Benchmark for CaFe4As3 (Pnma)

### Debye temperature
| source | value | notes |
|---|---|---|
| r2SCAN meta-GGA | 334 K | calculated |
| lab | 312 K | orthorhombic, single crystal, calorimetric, relaxation calorimetry |

### Volume
| source | value | notes |
|---|---|---|
| r2SCAN meta-GGA | 16.59 Å³/atom | calculated |
| lab | 16.00 Å³/atom | 80 K, diffraction |
| lab | 15.98 Å³/atom | 15 K, diffraction |
| lab | 16.15 Å³/atom | 293 K, diffraction |
| lab | 15.99 Å³/atom | 100 K, diffraction |